{"formula": "Ba3MgAg2", "sg": "P4/mmm", "xc": "DFT-r2SCAN", "DOS within ~0.2 eV of E_F [states/eV per atom]": 1.002}
{"formula": "Rb2MgCl2Br2 (100) surface", "sg": "I4/mmm", "case": "10.0 Å thick film", "xc": "vdW-DF-cx", "remark": "doubtful: it includes the strain energy of another functional's geometry", "surface energy [J/m²]": 0.35}
{"formula": "EuHg3", "sg": "P63/mmc", "xc": "DFT-PBEsol", "remark": "not the ground state", "magnetic moment per atom [μB/atom]": 1.77}
{"formula": "LaBi2Sb2 (001) surface", "sg": "Cmcm", "case": "4.7 Å thick film", "xc": "DFT-HSE06", "computed band gap [eV]": 0.00}
{"formula": "VNi2Al3 (110) surface", "sg": "P4/mmm", "case": "7.8 Å thick film", "xc": "DFT-r2SCAN", "work function Φ [eV]": 4.65}
{"formula": "HfTa2TiSe8", "case": "sheet", "xc": "DFT-HSE06", "remark": "doubtful: the cell's symmetry or starting geometry may have kept it from a lower structure", "DOS within ~0.4 eV of E_F [states/eV per atom]": 0.309}
{"formula": "Ga4PAs3", "sg": "P3m1", "case": "neutral missing As atom (site 2 of 6), 48-atom supercell", "xc": "DFT-r2SCAN", "average nearest-neighbor outward relaxation at the defect site [Å]": -0.267, "maximum displacement of a host atom from its unrelaxed position [Å]": 0.289}
{"formula": "Sc3Ga2N5", "sg": "Immm", "case": "(010) surface, 8.9 Å film", "xc": "HISS", "computed band gap [eV]": 2.61}
{"formula": "WMoS2Te2", "sg": "Pm", "case": "neutral missing W atom (site 1 of 2), 24-atom supercell", "xc": "rVV10", "computed electronic gap between occupied and empty levels [eV]": 0.000}
{"formula": "CaMgSbI", "sg": "R-3m", "case": "two-dimensional (2D) nanosheet, 2 layers thick", "xc": "HSE06+D3", "IP [eV]": 5.58}
{"formula": "Fe3Co2Ni7", "sg": "Pmmm", "xc": "MACE-MPA-0 (machine-learned potential)", "ΔE_f [eV per atom]": -0.07}
{"formula": "AgHgPS4", "sg": "Pc", "case": "Te at the S position (site 1 of 4), substitution level 1/16", "xc": "DFT-HSE06", "computed width of the largest electronic gap close to E_F [eV]": 2.336, "computed electronic gap between occupied and empty levels [eV]": 2.336, "lab value": "undoped AgHgPS4 (Pc): band gap = 2.63 eV (optical band gap)"}
{"formula": "ScNbO4", "sg": "Pnc2", "case": "Ta substituting for Nb, 1 in 8", "xc": "DFT-PBEsol", "remark": "doubtful: the cell isn't fully relaxed", "substitution energy E_sub [eV]": -0.62}
{"formula": "rubidium silicofluoride (110) surface", "sg": "Fm-3m", "case": "11.9 Å thick film", "xc": "PBEsol+D3(BJ)", "remark": "doubtful: it includes the strain energy of another functional's geometry", "surface energy [J/m²]": 0.32}
{"formula": "Ga2S2Te (010) surface", "sg": "Cc", "case": "13.9 Å thick film", "xc": "HSEsol", "CBM depth below vacuum [eV]": 4.35}
{"formula": "YCu3Ga2", "sg": "Cmmm", "case": "Zn at the Cu position (8-fold site), substitution level 1/18", "xc": "PET-OMat-S (machine-learned potential)", "substitution energy E_sub [eV]": -0.05}
{"formula": "K2HfH2F4", "sg": "Amm2", "xc": "optB86b-vdW", "volume per atom [A^3/atom]": 12.9}
{"formula": "PtPd3Ag2 (100) surface", "sg": "P21/m", "case": "7.9 Å thick film", "xc": "EV93", "DOS within ~0.2 eV of E_F [states/eV per atom]": 1.059}
{"formula": "Cd3Zn2Se2Te3", "sg": "Cm", "case": "In at the Cd position (next to 4 Se), substitution level 1/9", "xc": "DFT-HSE06", "remark": "doubtful", "net spin magnetic moment per cell [μ_B]": 0.500, "maximum local spin moment [μ_B]": 0.131}
{"formula": "quaternary Heusler MnRhCoSn", "sg": "F-43m", "case": "(110) surface, 8.6 Å film", "xc": "MS-B86bl", "remark": "doubtful: it includes the strain energy of another functional's geometry", "surface energy [J/m²]": 1.68}
{"formula": "Mg3Ir2Ag (110) surface", "sg": "P4/mmm", "case": "6.7 Å thick film", "xc": "DFT-PBEsol", "work function Φ [eV]": 4.42}
{"formula": "TaNb3Mo4", "sg": "Pmmm", "case": "neutral missing Mo atom (next to 6 Nb and 2 Ta), vs. pure elements, 32 atoms/cell", "xc": "DFT-HSE06", "remark": "doubtful: it includes the strain energy of another functional's geometry", "formation energy [eV]": 3.56}
{"formula": "vanadium monoboride", "sg": "Pnma", "case": "neutral interstitial N, supercell size: 32 atoms, chemical potential limit: V-rich", "xc": "r2SCAN-L", "remark": "doubtful: it includes the strain energy of another functional's geometry", "formation energy [eV]": 2.16}
{"formula": "La8CoCu2", "sg": "C2/m", "case": "Ni at the Cu position, substitution level 1/6", "xc": "DFT-HSE06", "substitution energy E_sub [eV]": -0.33}
{"formula": "TlCr3Se5", "sg": "P-1", "case": "Ni at the Cr position (site 3 of 4), substitution level 1/12", "xc": "DFT-r2SCAN", "DOS within ~0.4 eV of E_F [states/eV per atom]": 0.188, "electron spin polarization in an energy window around E_F [%]": 86.83, "net spin magnetic moment per cell [μ_B]": 34, "maximum local spin moment [μ_B]": 3.145}
{"formula": "TaNbW2Se8", "sg": "P3m1", "case": "In at the W position (site 2 of 2), substitution level 1/8", "xc": "r2SCAN+SOC", "remark": "doubtful: it includes the strain energy of another functional's geometry", "substitution energy E_sub [eV]": 3.42}
{"formula": "Ti2MnSe3S3", "sg": "Cm", "xc": "rVV10", "DOS within ~0.4 eV of E_F [states/eV per atom]": 0.363, "electron spin polarization in an energy window around E_F [%]": -14.12, "maximum local spin moment [μ_B]": 2.758, "mixing enthalpy with respect to C2/m Ti2MnSe6 and C2/m Ti2MnS6 [meV per atom]": -11.26}
{"formula": "Hf4CN3 (11-20) surface", "sg": "P-3m1", "case": "7.9 Å thick film", "xc": "r2SCAN+D3(BJ)-ATM", "DOS within ~0.2 eV of E_F [states/eV per atom]": 0.486}
{"formula": "Ta2Pd (110) surface", "sg": "Fmmm", "case": "13.8 Å thick film", "xc": "MS0", "remark": "doubtful: it includes the strain energy of another functional's geometry", "surface energy [J/m²]": 2.61}
{"formula": "CaBiS2Br (010) surface", "sg": "C2/m", "case": "4.0 Å thick film", "xc": "DFT-r2SCAN", "IP [eV]": 6.54}
{"formula": "chalcopyrite copper thiogallate", "xc": "DFT-HSE06", "computed width of the largest electronic gap close to E_F [eV]": 2.149, "computed electronic gap between occupied and empty levels [eV]": 2.149, "lab value": "band gap = 2.4 eV"}
{"formula": "Sr5Ca2", "sg": "C2/c", "case": "(001) surface, 10.6 Å film", "xc": "SOGGA", "remark": "doubtful: it includes the strain energy of another functional's geometry", "surface energy [J/m²]": 0.51}